1. ZrTi$_{2}$ (space group #191): DFT-PBE calculated bandgap energy 0.00 eV
2. ordered Ca$_{0.25}$Sr$_{0.75}$, (111)-oriented slab, approx. thickness 14 Å, La instead of the outermost Ca: DFT-PBE calculated bandgap energy 0.00 eV
3. ordered LiTa$_{0.5}$Nb$_{0.5}$O$_{3}$ (space group #146): GW (G0W0@PBEsol) calculated bandgap energy 5.14 eV
4. zinc-blende GaSb (space group F-43m), (110) surface, 13.0 Å film: DFT-PBEsol calculated bandgap energy 0.38 eV [observed: bulk GaSb (zincblende, F-43m): band gap 0.81 eV (4 K)]
5. In2GaAl3P3As3 (space group Cm), (010) surface, 18.2 Å film: hybrid DFT (HSE06) calculated bandgap energy 1.80 eV
6. cesium magnesium fluoride (CsMgF$_{3}$) (space group #221): HSE06@PBE calculated bandgap energy 9.15 eV
7. scheelite-type SrMoO4 (space group I41/a): DFT (LDA) calculated bandgap energy 3.55 eV
8. AlBN2 (space group Pmn21): B3LYP calculated bandgap energy 6.11 eV
9. rubidium germanium chloride (RbGeCl$_{3}$) (space group #11), (100) surface plane, slab thickness = 16.4 Å: HSE06@PBE calculated bandgap energy 4.67 eV [observed: bulk RbGeCl3 (P21/m): optical gap 3.9 eV (powder, UV-visible absorption edge)]
10. Pd$_{6}$ZnAl (space group #123): DFT-PBE calculated bandgap energy 0.00 eV
11. ordered InTe$_{0.5}$Se$_{0.5}$ (space group #8), ultrathin sheet, 2 monolayers: r²SCAN+D3(BJ) calculated bandgap energy 1.34 eV
12. ordered Ga$_{0.25}$Al$_{0.75}$As$_{0.5}$Sb$_{0.5}$ (space group #6): hybrid DFT (HSE06) calculated bandgap energy 1.07 eV
13. tiemannite (mercury selenide), (110) surface plane, slab thickness = 8.7 Å: DFT-PBEsol calculated bandgap energy 0.54 eV [observed: bulk HgSe (F-43m): band gap 0.0 eV (zero-gap material)]
14. boron trioxide (B$_{2}$O$_{3}$) (space group #167), ultrathin sheet, 4 monolayers: HSE06@PBE calculated bandgap energy 6.84 eV [observed: bulk B2O3 (amorphous): optical gap 7.2 eV (UV absorption edge)]
15. Sc4AlN5 (space group C2/m): DFT (LDA) (remark: doubtful: the gap is so narrow that the bands may be crossed or inverted) calculated bandgap energy 0.13 eV
16. AlTaTe$_{4}$, ultrathin sheet: DFT (r2SCAN) calculated bandgap energy 0.00 eV